Computed values

Q: What does MS2 give for Sr2HfTiO6 (C2/m)?
A: The E<sub>form</sub> is -3.46 eV atom⁻¹.

Task: estimate the MACE-MPA-0 (machine-learned potential) result for A15 Mo<sub>3</sub>Ga (Pm-3n, #223).
Answer: E<sub>form</sub> -0.17 eV atom⁻¹
As measured, it has a formation enthalpy of -66.4 kJ/mol (powder, high-temperature direct synthesis calorimetry).

Task: estimate the rev-vdW-DF2 result for InSbSeTe<sub>2</sub> (Cm, #8) (remark: doubtful: it includes the strain energy of another functional's geometry).
Answer: E<sub>form</sub> -0.22 eV atom⁻¹

Q: What does DFT-PBEsol give for Ir<sub>3</sub>Pb (Pm-3m, #221)?
A: The E<sub>form</sub> is 0.47 eV atom⁻¹.

Task: estimate the DFT (r2SCAN) result for gallium bismide (R-3m, #166).
Answer: E<sub>form</sub> 0.29 eV atom⁻¹

Task: estimate the DFT-PBEsol result for IrAl<sub>3</sub> (P-6m2, #187).
Answer: E<sub>form</sub> -0.29 eV atom⁻¹

Task: estimate the SevenNet-l3i5 (machine-learned potential) result for AlB<sub>3</sub>N<sub>3</sub>P (P3m1, #156) (remark: doubtful: it includes the strain energy of another functional's geometry).
Answer: E<sub>form</sub> -0.15 eV atom⁻¹

Q: What does rev-vdW-DF2 give for MoReS<sub>2</sub>Se<sub>2</sub> (P3m1, #156)?
A: The E<sub>form</sub> is -0.55 eV atom⁻¹.

Q: What does DFT-PBE give for K<sub>6</sub>HgTe<sub>4</sub> (P6<sub>3</sub>mc, #186)?
A: The E<sub>form</sub> is -0.92 eV atom⁻¹.

Task: estimate the vdW-DF result for Pd3PtGe2Si2 (Pm) (remark: doubtful: it includes the strain energy of another functional's geometry).
Answer: E<sub>form</sub> -0.28 eV atom⁻¹

Q: What does DFT-PBE give for NiRu (Pmm2, #25) (remark: doubtful: it includes the strain energy of another functional's geometry)?
A: The E<sub>form</sub> is 0.12 eV atom⁻¹.

Task: estimate the DFT-PBEsol result for Ba<sub>2</sub>ZrPbO<sub>6</sub> (P4/mmm, #123).
Answer: E<sub>form</sub> -2.59 eV atom⁻¹

Q: What does DFT-PBE give for Sr<sub>2</sub>NbTiO<sub>6</sub> (I4/m, #87)?
A: The E<sub>form</sub> is -3.01 eV atom⁻¹.

Q: What does revPBE+D3(BJ) give for CdZn<sub>5</sub>O<sub>6</sub> (Cm, #8) (remark: doubtful: it includes the strain energy of another functional's geometry)?
A: The E<sub>form</sub> is -1.23 eV atom⁻¹.

Q: What does PET-OMat-S (machine-learned potential) give for Ni<sub>3</sub>Cu<sub>3</sub>Sn<sub>2</sub> (R3m, #160)?
A: The E<sub>form</sub> is -0.05 eV atom⁻¹.

Task: estimate the DFT-PBE result for Mg<sub>2</sub>SnCdSe<sub>4</sub> (P4/mmm, #123) (remark: doubtful: it includes the strain energy of another functional's geometry).
Answer: E<sub>form</sub> -0.77 eV atom⁻¹

Q: What does DFT-PBE give for Ni8HoGe3 (C2/c)?
A: The E<sub>form</sub> is -0.40 eV atom⁻¹.

Q: What does PET-MAD-S 1.6 (machine-learned potential) give for ReW3Se2Te6 (Pm) (remark: doubtful: it includes the strain energy of another functional's geometry)?
A: The E<sub>form</sub> is -0.19 eV atom⁻¹.

Q: What does DFT-PBEsol give for KTiOSe (Pmm2, #25)?
A: The E<sub>form</sub> is -1.56 eV atom⁻¹.

Task: estimate the LAK result for RhPt (R-3m, #166).
Answer: E<sub>form</sub> -0.02 eV atom⁻¹

Task: estimate the MACE-MPA-0 (machine-learned potential) result for Mg<sub>2</sub>CdZn<sub>3</sub>O<sub>6</sub> (Cm, #8).
Answer: E<sub>form</sub> -1.87 eV atom⁻¹

Task: estimate the SevenNet-0 (machine-learned potential) result for CrFePtAu (Pmm2).
Answer: E<sub>form</sub> -0.03 eV atom⁻¹

Task: estimate the PET-OMAD-S (machine-learned potential) result for B2Al2N3P (Pmm2).
Answer: E<sub>form</sub> -0.70 eV atom⁻¹

Task: estimate the PW91 result for Ge<sub>2</sub>N<sub>2</sub>O (Cmc2<sub>1</sub>, #36) (remark: doubtful: it includes the strain energy of another functional's geometry).
Answer: E<sub>form</sub> -0.56 eV atom⁻¹